Simulation summary

1. CsSn2Bi2 [I4/mmm]: r2SCAN+rVV10 atomic volume 38.8 Å^3/atom
2. mercury tin selenide (HgSnSe) [Cmme]: r2SCAN+rVV10 atomic volume 26.6 Å^3/atom
3. ScAu2 [I4/mmm]: r²SCAN atomic volume 18.3 Å^3/atom
4. Li4FeSbTe2O12 [P1]: r²SCAN atomic volume 10.1 Å^3/atom
5. monoclinic Cu2SiS3 [Cc]: HSE atomic volume 17.8 Å^3/atom
6. Hf3Zn5 [Cmcm]: r2SCAN+rVV10 atomic volume 16.6 Å^3/atom
7. Fe2Al2Sb2O9 [Pbam]: r2SCAN+U atomic volume 12.8 Å^3/atom
8. ytterbium copper arsenide (YbCuAs2) [P4/nmm]: r²SCAN atomic volume 18.5 Å^3/atom [experiment: volume = 17.98 Å³/atom (diffraction)]
9. thallium tin sulfide (TlSn4S8) [C2/m]: r2SCAN+rVV10 atomic volume 27.9 Å^3/atom
10. SrMg3Ga intermetallic [P21/m]: r²SCAN atomic volume 26.3 Å^3/atom
11. Be2Si2Sb3P [C2]: r²SCAN atomic volume 22.4 Å^3/atom
12. HgTeSe2 [C2/m]: r2SCAN+rVV10 atomic volume 27.4 Å^3/atom
13. Cu2HgSiSe4 [Pmn21]: r²SCAN atomic volume 22.5 Å^3/atom
14. Sc3PS2 [Immm]: r²SCAN atomic volume 18.1 Å^3/atom
15. barium neodymium aluminum oxide (Ba2NdAlO5) [P21]: r2SCAN+rVV10 atomic volume 16.5 Å^3/atom
16. praseodymium gallium selenide (Pr4GaSe3) [R-3m]: r²SCAN atomic volume 28.0 Å^3/atom